When a (001) film of Mo (about 11 Å thick) is calculated with DFT (r2SCAN), the work function is 3.84 eV. We ran DFT (PBE) on TiZr2N3 (10-10) (P-3m1, #164) (10.9 Å thick film) and found that its work function is 3.01 eV. When VHfN2 (11-20) (P-6m2, #187) (8.9 Å thick film) is calculated with DFT (PBEsol), the work function is 3.89 eV. We ran DFT (r2SCAN) on the (110) surface of NbNiSi (F-43m) (4.0 Å film) and found that its work function is 4.36 eV. We ran DFT (PBEsol) on InYN2 (110) (P4/mmm, #123) (4.8 Å thick film) and found that its work function is 3.65 eV. We ran DFT (r2SCAN) on Al3Ag (010) (P2/c, #13) (11.5 Å thick film) and found that its work function is 4.26 eV. When SrSi2 (001) (P4332, #212) (6.6 Å thick film) is calculated with DFT (r2SCAN), the work function is 3.41 eV. When Ta2N (10-10) (P-31m, #162) (18.2 Å thick film) is calculated with DFT (r2SCAN), the work function is 4.16 eV. When MgTi (110) (Pm-3m, #221) (7.1 Å thick film) is calculated with PW91, the work function is 4.16 eV. When TiHfC (100) (Cmmm, #65) (3.5 Å thick film) is calculated with DFT (PBE), the work function is 3.69 eV. When FeB-type HfSi (100) (Pnma, #62) (13.7 Å thick film) is calculated with r²SCAN+rVV10, the work function is 2.76 eV. We ran DFT (PBE) on the (11-20) surface of BiInAsSb (R3m) (6.2 Å film) and found that its work function is 4.03 eV. We ran DFT (PBEsol) on Hf4N3 (100) (I4/mmm, #139) (6.7 Å thick film) and found that its work function is 2.81 eV. When Sn2CdNi (10-10) (P-3m1, #164) (11.0 Å thick film) is calculated with vdW-DF2, the work function is 4.19 eV. We ran DFT (PBEsol) on a (100) film of InSb (~14 Å thick, outermost Sb replaced by As) and found that its work function is 4.24 eV. We ran DFT (PBE) on the (10-10) surface of TaN (P-62m) (6.0 Å film) and found that its work function is 3.68 eV. Experiment gives TaN (phase not stated) a work function of 4.3 eV (film, approximate, gate metal). We ran PBE+D3(BJ) on S-phase Al2CuMg (001) (14.2 Å thick film) and found that its work function is 4.41 eV. When ordered HfGe0.5Si1.5 (100) (C2, #5) (4.4 Å thick film) is calculated with DFT (PBE), the work function is 4.11 eV. We ran DFT (LDA) on ordered W0.5Mo0.5 (010) (Cmmm, #65) (9.0 Å thick film) and found that its work function is 5.04 eV. We ran DFT (PBEsol) on orthorhombic PdSi (001) (9.2 Å thick film) and found that its work function is 4.74 eV. We ran DFT (r2SCAN) on the (10-10) surface of MoN (P63/mmc) (12.3 Å film) and found that its work function is 4.80 eV. As measured, MoN (phase not stated) has a work function of 5.33 eV (capacitor top electrode material). When L12 InLa3 (111) (Pm-3m, #221) (8.8 Å thick film) is calculated with DFT (PBEsol), the work function is 2.51 eV. When L12 Ir3Zr (111) (Pm-3m, #221) (13.8 Å thick film) is calculated with rev-vdW-DF2, the work function is 4.97 eV. We ran DFT (PBE) on InScY2N4 (010) (Cm, #8) (5.1 Å thick film) and found that its work function is 3.84 eV. When a sheet of 2H-TaS2 (layer count 3) is calculated with PBE+D3(BJ), the work function is 5.93 eV. As measured, TaS2 (P63/mmc) has a work function of 5.6 eV. We ran DFT (PBE) on ordered Hf0.5Ti0.5N (110) (P4/mmm, #123) (4.4 Å thick film) and found that its work function is 2.63 eV. When Pd3Pt2 (001) (Immm, #71) (13.9 Å thick film) is calculated with DFT (PBE), the work function is 4.90 eV. We ran DFT (PBEsol) on the (010) surface of NiTi (P21/m) (11.9 Å film) and found that its work function is 4.35 eV. When a (100) film of Ti2Hf (roughly 7 Å in thickness, a {111} face of the cubic parent, outermost titanium substituted with niobium) is calculated with DFT (PBEsol), the work function is 4.62 eV. When the (010) surface of VW2Si6 (Immm) (7.8 Å film) is calculated with DFT (r2SCAN), the work function is 4.49 eV. When D019 Co3Mo (0001) (6.1 Å thick film) is calculated with DFT (r2SCAN) (remark: doubtful), the work function is 4.95 eV. When the (100) surface of TiNbB2 (Pmn21) (6.2 Å film) is calculated with DFT (PBE), the work function is 3.85 eV.